Computed values

When LiNiPO4 (space group No. 62) is calculated with vdW-DF3-opt2, the lattice constant a is 9.995 Å, the lattice constant b is 5.842 Å and the lattice constant c is 4.677 Å. When it is measured, a = 10.02 Å (olivine, orthorhombic Pnma, Pnma setting, on the paper's own axes). We ran r²SCAN on beta-FeSO4 and found that its lattice constant a is 8.710 Å and its lattice constant b is 6.771 Å. When FeSO4 (Pnma) is measured, a = 8.704, b = 6.801, c = 4.787 Å (293 K, diffraction, on the paper's own axes). We ran PBE0 on niggliite (PtSn) and found that its lattice constant a is 4.124 Å and its lattice constant c is 5.472 Å. In the lab, it shows a = 4.104, c = 5.436 Å (NiAs type, 298 K). When Zn3As2 (space group P42/nmc) is calculated with revPBE+D3, the lattice constant a is 8.236 Å and the lattice constant c is 11.588 Å. In the lab, it shows a = 8.32, c = 11.76 Å (Zn3P2 type). When NaMgF3 (space group No. 62) is calculated with B3LYP, the lattice constant a is 5.528 Å, the lattice constant b is 7.700 Å and the lattice constant c is 5.370 Å. Measurements on it find a = 5.487, b = 7.664, c = 5.358 Å (275 K, diffraction, on the paper's own axes). When chalcopyrite-type ZnSiP2 is calculated with r²SCAN, the lattice constant a is 5.377 Å and the lattice constant c is 10.459 Å. In the lab, it shows a = 5.4, c = 10.44 Å. When BaCuTeF (space group No. 129) is calculated with optB86b-vdW, the lattice constant a is 4.418 Å and the lattice constant c is 9.255 Å. When BaCuTeF (P4/nmm) is measured, a = 4.43, c = 9.371 Å (cell quoted from ICSD entry 245624). When wurtzite-derived ZnSiN2 is calculated with vdW-DF3-opt2, the lattice constant a is 5.254 Å, the lattice constant b is 6.266 Å and the lattice constant c is 5.047 Å. As measured, it has a = 5.246, b = 6.28, c = 5.022 Å (powder XRD, on the paper's own axes). When α-Ta5Si3 is calculated with r²SCAN-L, the lattice constant a is 6.535 Å and the lattice constant c is 11.896 Å. In the lab, Ta5Si3 (I4/mcm) shows a = 6.517, c = 11.873 Å (diffraction). We ran optB88-vdW on NaAsS2 (space group No. 14) and found that its lattice constant a is 5.762 Å, its lattice constant b is 11.479 Å, its lattice constant c is 5.624 Å and its cell angle β is 89.93 degrees. We ran r²SCAN+D4 on phenakite-type Li2MoO4 and found that its lattice constant a is 14.250 Å and its lattice constant c is 9.507 Å. Measurements on it find a = 14.338, c = 9.588 Å. When α-Bi2O3 (space group No. 14) is calculated with optB88-vdW, the lattice constant a is 5.928 Å, the lattice constant b is 8.158 Å, the lattice constant c is 7.497 Å and the cell angle β is 112.41 degrees. As measured, Bi2O3 (P21/c) has a = 5.849, b = 8.166, c = 7.51 Å (monoclinic alpha, P21/c setting, on the paper's own axes).